Calculated properties

We ran r²SCAN+U on β-iron(II) sulfate (remark: without LO-TO splitting) and found that its highest zone-center phonon frequency is 1208 cm-1. We ran DFT-HSE06 on LuKO2 (R-3m) (remark: without LO-TO splitting) and found that its highest zone-center phonon frequency is 501 cm-1. We ran r²SCANh on Ta7Cu3O19 (P63/m) (remark: without LO-TO splitting) and found that its highest zone-center phonon frequency is 1016 cm-1. We ran r²SCAN0 on Ba2MgB2O6 (R-3m) (remark: without LO-TO splitting) and found that its highest zone-center phonon frequency is 1269 cm-1. We ran DFT-r2SCAN on Ca2TeF2 (P-3m1) (remark: without LO-TO splitting) and found that its highest zone-center phonon frequency is 315 cm-1. We ran DFT-r2SCAN on SrTi2O5 (Cmmm) (remark: without LO-TO splitting) and found that its highest zone-center phonon frequency is 679 cm-1. We ran DFT-r2SCAN on BeB2S4 (Pc) (remark: without LO-TO splitting) and found that its highest zone-center phonon frequency is 744 cm-1. When iron(II) aluminate (I41/amd) is calculated with r²SCAN+U (remark: without LO-TO splitting), the highest zone-center phonon frequency is 784 cm-1. We ran r²SCANh on ZnGa2SiAs4 (I-42m) (remark: without LO-TO splitting) and found that its highest zone-center phonon frequency is 393 cm-1. When Mg3Cs4Br4Cl6 (Cmce) is calculated with DFT-r2SCAN (remark: without LO-TO splitting), the highest zone-center phonon frequency is 340 cm-1. When GeWO5 (P-1) is calculated with r²SCANh (remark: without LO-TO splitting), the highest zone-center phonon frequency is 990 cm-1. We ran r²SCANh on ilmenite cadmium titanium oxide (R-3) (remark: without LO-TO splitting) and found that its highest zone-center phonon frequency is 707 cm-1. In the lab, CdTiO3 (R-3) shows a highest zone-centre phonon of 694 cm⁻¹ (powder, Raman spectroscopy). We ran DFT-r2SCAN on ScAl3N4 (Amm2) (remark: without LO-TO splitting) and found that its highest zone-center phonon frequency is 741 cm-1. We ran r²SCANh on CsCdP7 (R3) (remark: without LO-TO splitting) and found that its highest zone-center phonon frequency is 474 cm-1. When TiLi2S3 (R-3) is calculated with DFT-HSE06 (remark: without LO-TO splitting), the highest zone-center phonon frequency is 447 cm-1. When TiCuNa2O4 (P-1) is calculated with r²SCAN+U (remark: without LO-TO splitting), the highest zone-center phonon frequency is 656 cm-1.